First-principles data

compound  symmetry  case  theory  remark  computed energy band gap [eV]  experiment
monoclinic Nb3C2  C2/m  -  r²SCAN  -  0.00  -
Hf32O  Pm-3m  no spin  r²SCAN  -  0.00  -
trigonal Rb2LiAlH6  P-3m1  -  r2SCANh  -  3.67  -
trigonal Sn2Sb2Te4S  P-3m1  -  HSE06+D3  -  0.16  -
monoclinic In2TeSe4  C2/m  -  r2SCAN+rVV10  -  0.90  -
trigonal Hf6N  P-31m  -  GGA-PBEsol  -  0.00  -
monoclinic Zr3CoSi3  C2/m  -  r²SCAN  -  0.00  -
monoclinic MoTc2P12  C2/c  -  r²SCAN  -  0.00  -
AlHS  Pnnm  -  HSE  -  4.42  -
trigonal In2SeS  P3m1  -  HSE  -  0.96  -
YAG (Y3Al5O12)  Ia-3d  -  HSE  -  6.29  band gap 8.0 eV
AuCu3-type YIn3  Pm-3m  -  r²SCAN  -  0.00  band gap 0 eV (a metal, no gap)
hexagonal YGaO3  P63cm  -  DD-RSH-CAM with spin-orbit coupling  -  6.08  -
monoclinic SrMg7Zn56O64  Cm  -  HSE  -  2.81  -
cubic Pd2ZrGa  Fm-3m  -  r²SCAN  -  0.00  -
Mg7WBe8Si16P32  I-4  -  HSE  -  0.84  -
orthorhombic CsLaZnTe3  Cmcm  -  G0W0 with spin-orbit coupling  -  2.51  band gap 2.12 eV (orthorhombic, approximate)
tetragonal Zn2OS  I-42d  -  HSE  -  2.59  ZnO0.5S0.5 (alloy): band gap 2.6 eV (film)
tetragonal BaSe2S  P-421m  -  HSE  -  1.93  -
monoclinic Ni2Te3O8  C2/c  -  r²SCAN  -  2.56  -
monoclinic Ag2SiS3  P21/c  -  evGW0  -  2.79  -
triclinic Mg8Hg3MoS12  P1  -  HSE  -  1.17  -
hexagonal gadolinium dichloride (GdCl2)  P63/mmc  -  HSE  -  1.22  -
monoclinic Ag4ZnSi2S7  Cc  start: HSE06  GW (G0W0 from HSE06)  -  2.97  -
HgSnAs2  I-42d  -  HSE  -  0.00  -
monoclinic RuIr8As23  Pm  -  r²SCAN  -  0.20  -
tetragonal double perovskite Sr2CdWO6  I4/m  -  r²SCAN  -  3.57  -
InGa2N3  Cmc21  -  HSE  -  2.20  -
La7ScTa8O8N16  P1  -  HSE  -  2.10  -
MgTeO4  P2/c  -  r2SCANh  -  3.56  -
tetragonal Nb4N3  -  -  LDA  -  0.00  Nb4N3 (tetragonal, I4/mmm): band gap 0 eV (a metal, no gap)
LaPr7Nb8O32  C2  -  HSE  4f levels left out  5.32  -